{"compound": "MoCo9", "space_group": "P-6m2, No. 187", "system": "+1.6% biaxial strain in the (0001) plane, other dimensions held", "method": "PBEsol", "density of states within about 0.2 eV of the Fermi level [states/eV per atom]": 0.959, "spin polarisation near the Fermi level [%]": -44.50, "largest spin moment on one atom [μB]": 1.702, "energy relative to the unstrained cell [meV/atom]": 9.010, "mean in-plane stress, positive in tension [GPa]": 8.209}
{"compound": "β1-Ni3Si", "system": "+2% biaxial strain in the (001) plane", "method": "PET-OMat-S (machine-learned potential)", "lowest optical phonon at the zone centre (negative if imaginary) [cm⁻¹]": 172.5}
{"compound": "GaAl3O6", "space_group": "R3, No. 146", "system": "+0.75% biaxial strain in the (11-20) plane", "method": "PET-MAD-S 1.6 (machine-learned potential)", "volume [Å³ per atom]": 9}
{"compound": "Mo6PtAl", "space_group": "Pm-3", "method": "EAM (force field)", "volume [Å³ per atom]": 16}
{"compound": "WVSn2S8", "space_group": "C2/m, No. 12", "method": "PBEsol", "shortest distance from Sn to its first shell of neighbours [Å]": 2.601, "longest distance from Sn to its first shell of neighbours [Å]": 2.635}
{"compound": "Sn2GeSe6", "space_group": "P-31m", "system": "-1.2% biaxial strain in the (0001) plane", "method": "MACE-MPA-0+D3(BJ) (machine-learned potential)", "volume [Å³ per atom]": 24}
{"compound": "SrZrO3", "space_group": "P4/mbm, No. 127", "method": "r2SCAN", "computed smallest direct gap [eV]": 4.012}
{"compound": "Na3Li3MnO4", "space_group": "P6_3mc, No. 186", "method": "r2SCAN", "magnetic moment [μB per atom]": 0.5}
{"compound": "4H-SiC", "system": "-0.5% biaxial strain in the (0001) plane", "method": "GW (G0W0 from PBE)", "computed band gap [eV]": 3.0, "experiment": "unstrained SiC (4H, P63mc): band gap 3.2 eV (298 K)"}
{"compound": "MgZrHg6", "space_group": "P-6m2, No. 187", "method": "PET-OMat-S (machine-learned potential)", "volume [Å³ per atom]": 22}
{"compound": "Li6TeO6", "space_group": "R-3, No. 148", "system": "+2.4% biaxial strain in the (0001) plane", "method": "PBE", "volume [Å³ per atom]": 10, "experiment": "unstrained Li6TeO6 (R-3): volume 9.69 Å³/atom (diffraction)"}
{"compound": "SnWO5", "space_group": "Pmn2_1, No. 31", "system": "-2% biaxial strain in the (001) plane", "method": "vdW-DF2", "electron effective mass [electron masses]": 0.53}
{"compound": "A15 Mo3Al", "space_group": "Pm-3n, No. 223", "system": "+1.2% biaxial strain in the (001) plane", "method": "PBEsol", "density of states within about 0.2 eV of the Fermi level [states/eV per atom]": 0.445, "energy relative to the unstrained cell [meV/atom]": 6.454, "mean in-plane stress, positive in tension [GPa]": 5.835}
{"compound": "W2Se3Te", "space_group": "Imm2, No. 44", "system": "Imm2 order with 36% unlike pairs", "method": "rVV10", "remark": "doubtful", "hole mass (harmonic mean over directions) [m_e]": 0.626}
{"compound": "CdZnGe2O6", "space_group": "R3, No. 146", "method": "MACE-MPA-0 (machine-learned potential)", "lowest optical phonon at the zone centre (negative if imaginary) [cm⁻¹]": 85.21}
{"compound": "PbSrHf2O6", "space_group": "Pmm2", "system": "on the lattice of BaSrHf2O6", "method": "PBE", "computed smallest direct gap [eV]": 3.293}
{"compound": "PbSnO2", "space_group": "P4/nmm, No. 129", "system": "+1.6% biaxial strain in the (001) plane, other dimensions held", "method": "PBE+D3(BJ)", "mean distance to the nearest neighbour [Å]": 2.310, "shortest distance from Pb to its first shell of neighbours [Å]": 2.333, "longest distance from Pb to its first shell of neighbours [Å]": 2.333}
{"compound": "Mg2PtHg", "space_group": "P6_3/mmc, No. 194", "method": "PET-OMAD-S (machine-learned potential)", "formation energy [eV per atom]": -0.4}
{"compound": "Pb2TiSnO6", "space_group": "Amm2, No. 38", "system": "+2.25% shear strain between [001] and [010]", "method": "PBE", "remark": "doubtful", "hole mass (harmonic mean over directions) [m_e]": 0.725}
{"compound": "Ti3VSi8", "space_group": "C222", "system": "+2% biaxial strain in the (001) plane", "method": "PBEsol", "lattice constant a [Å]": 8.273, "lattice constant b [Å]": 8.615, "lattice constant c [Å]": 4.679, "density [g/cm³]": 4.176, "mean distance to the nearest neighbour [Å]": 2.527, "shortest distance from Ti to its first shell of neighbours [Å]": 2.549}
{"compound": "MgCd", "space_group": "Fd-3m, No. 227", "method": "PBEsol", "lowest optical phonon at the zone centre (negative if imaginary) [cm⁻¹]": 92.89}
{"compound": "AlPO4", "space_group": "I-4, No. 82", "system": "+2% biaxial strain in the (001) plane, other dimensions held", "method": "HSE06@PBE", "computed smallest direct gap [eV]": 7.527}
{"compound": "NaBr", "space_group": "Fm-3m, No. 225", "system": "on the lattice of AgBr", "method": "r2SCAN", "mean distance to the nearest neighbour [Å]": 2.892, "mean distance from the Na site to its 6 nearest neighbours [Å]": 2.892}
{"compound": "Sr2OsGeO6", "space_group": "Fm-3m, No. 225", "method": "PBE", "remark": "doubtful", "largest spin moment on one atom [μB]": 1.313}
{"compound": "Li4Cd2SnGeS8", "space_group": "Pm, No. 6", "method": "r2SCAN", "lattice constant a [Å]": 6.467, "lattice constant b [Å]": 7.887, "lattice constant c [Å]": 6.924, "density [g/cm³]": 3.293, "mean distance to the nearest neighbour [Å]": 2.363, "β of the conventional cell [°]": 90.25}
{"compound": "Ba2ScNbO6", "space_group": "Pmm2, No. 25", "method": "PBEsol", "remark": "doubtful", "shortest distance from O to its first shell of neighbours [Å]": 1.881}
{"compound": "AlBP2", "space_group": "P-6m2, No. 187", "method": "rVV10", "density [g/cm³]": 1.937, "mean distance to the nearest neighbour [Å]": 2.108, "lattice constant a [Å]": 3.651, "lattice constant c [Å]": 7.409, "mean distance from the Al site to its 3 nearest neighbours [Å]": 2.108}
{"compound": "Ga2SeS", "system": "sheet", "method": "HSE03", "remark": "doubtful", "electron affinity [eV]": 3.6}
{"compound": "K2TaSbO6", "space_group": "Fm-3m", "method": "MACE-MPA-0 (machine-learned potential)", "volume [Å³ per atom]": 13}
{"compound": "PdNi3Ag2Sn2", "space_group": "Pm", "method": "PBE", "lattice constant a [Å]": 4.686, "lattice constant b [Å]": 4.478, "lattice constant c [Å]": 5.946, "density [g/cm³]": 9.791, "mean distance to the nearest neighbour [Å]": 2.680, "β of the conventional cell [°]": 90.39}
{"compound": "Pb2SSe", "system": "sheet", "method": "SevenNet-l3i5 (machine-learned potential)", "lowest optical phonon at the zone centre (negative if imaginary) [cm⁻¹]": 28.93}
{"compound": "Sn", "space_group": "Ia-3", "method": "PBEsol", "density [g/cm³]": 6.278, "mean distance to the nearest neighbour [Å]": 2.849, "lattice constant a [Å]": 7.950, "shortest distance from Sn to another atom [Å]": 2.849, "experiment": "Sn (phase not stated): density 7.3 g/cm³ (293 K, higher of two allotrope values)"}